DFT results

PBEsol predicts that In6Al2Sb3As5 (R3m, no. 160) (under 1 GPa pressure) has a volume per atom of 28.7 Å^3/atom.
SOGGA predicts that Sr6TaO8 (Fm-3m, no. 225) has a volume per atom of 17.1 Å^3/atom.
LDA predicts that CoGaGe (P4/nmm) (+1.2% biaxial strain in the (001) plane) (remark: doubtful) has a volume per atom of 13.9 Å^3/atom.
r²SCAN+D3(BJ) gives Ti3AlC2 MAX phase (-1% isotropic strain within the (11-20) plane) a volume per atom of 12.3 Å^3/atom.
In experiments on Cu3Se2 (P-421m), the volume is 17.56 Å³/atom (diffraction). PBEsol predicts that Cu3Se2 (R32, no. 155) has a volume per atom of 16.2 Å^3/atom.
rev-vdW-DF2 gives ZrTiSe2Te2 (P-3m1) a volume per atom of 25.2 Å^3/atom.
PET-OMat-S (machine-learned potential) gives FeBi2PbO6 (R3, no. 146) (R3 ordering, 42% unlike pairs) a volume per atom of 14.7 Å^3/atom.
PBEsol predicts that Sr2ZnAsPO8 (R3m, no. 160) has a volume per atom of 12.5 Å^3/atom.
In the lab, VTe (P63/mmc) shows a volume of 20.61 Å³/atom (diffraction). SevenNet-0 (machine-learned potential) gives VTe (Cmcm) (remark: doubtful: it relaxed to a cell whose proportions differ from the given one's by over 8%) a volume per atom of 22.0 Å^3/atom.
HSE06 predicts that La3Pt2Ge2 (Immm) has a volume per atom of 25.4 Å^3/atom.
As measured, NbO2 (I41/a) has a volume of 11.69 Å³/atom (diffraction). HSE06 predicts that rutile NbO2 has a volume per atom of 11.6 Å^3/atom.
rev-vdW-DF2 gives HfH4 (C2/c) (at 2 GPa) a volume per atom of 6.4 Å^3/atom.
r2SCAN gives Sc2InO (R-3m, no. 166) a volume per atom of 16.8 Å^3/atom.
PBEsol gives SrCuO6I (P-31c) a volume per atom of 13.6 Å^3/atom.
rev-vdW-DF2 gives HfSn2Se6 (C2/m, no. 12) a volume per atom of 26.0 Å^3/atom.
r2SCAN gives Cd3PbS3Se (P4/mmm, no. 123) a volume per atom of 22.7 Å^3/atom.
As measured, C3H6N8O (P21/c) has a volume of 9.62 Å³/atom (116 K, diffraction). rVV10 predicts that C3H6N8O (P21/c, no. 14) has a volume per atom of 9.5 Å^3/atom.
PBEsol predicts that Sn5Se4Te (Immm, no. 71) has a volume per atom of 27.3 Å^3/atom.
r²SCAN+D3(BJ) predicts that C4H6N2Te2Ge (Pmmn, no. 59) (under 1 GPa pressure) has a volume per atom of 14.8 Å^3/atom.
rev-vdW-DF2 gives LuGaCl6 (C2, no. 5) a volume per atom of 25.6 Å^3/atom.
In experiments on ZnS (10-layer polytype, P63mc), the volume is 19.76 Å³/atom (diffraction). AM05 gives rock-salt ZnS (Fm-3m, no. 225) a volume per atom of 15.8 Å^3/atom.
Experimentally, unstrained GaN (P63mc) has a volume of 11.52 Å³/atom (diffraction). PBEsol predicts that beta-GaN (+1.6% axial strain in the [110] direction) has a volume per atom of 11.5 Å^3/atom.
PBEsol predicts that Y2C3N6 (C2/m, no. 12) (-1.2% isotropic strain within the (001) plane) has a volume per atom of 12.2 Å^3/atom.
PBEsol predicts that Ti2O (P42/mnm) has a volume per atom of 12.0 Å^3/atom.
Experimentally, C6H4S4 (P21/c) at ambient pressure has a volume of 13.96 Å³/atom (150 K, diffraction). r²SCAN+D3(BJ)-ATM predicts that C6H4S4 (P21/c) (at 6 GPa) has a volume per atom of 11.0 Å^3/atom.
PBEsol gives La6In2N (Fm-3m, no. 225) a volume per atom of 28.6 Å^3/atom.
As measured, CdHgO2 (C2/m) has a volume of 15.04 Å³/atom (diffraction). MACE-MPA-0 (machine-learned potential) predicts that CdHgO2 (I-42d) has a volume per atom of 17.9 Å^3/atom.
rev-vdW-DF2 gives MgSe (P63/mmc, no. 194) a volume per atom of 24.7 Å^3/atom.
PBEsol predicts that Sr2Pt4AgSb3 (P-4m2) has a volume per atom of 22.3 Å^3/atom.
r2SCAN predicts that Mg3Au2Hg2Sb4 (P-3m1, no. 164) has a volume per atom of 25.0 Å^3/atom.
PET-MAD-S 1.6 (machine-learned potential) gives Lu2Cr2C3 (C2/m, no. 12) (-0.8% isotropic strain within the (100) plane) a volume per atom of 12.4 Å^3/atom.
PBEsol predicts that Sr2RhPtSi2 (P-4m2, no. 115) has a volume per atom of 23.1 Å^3/atom.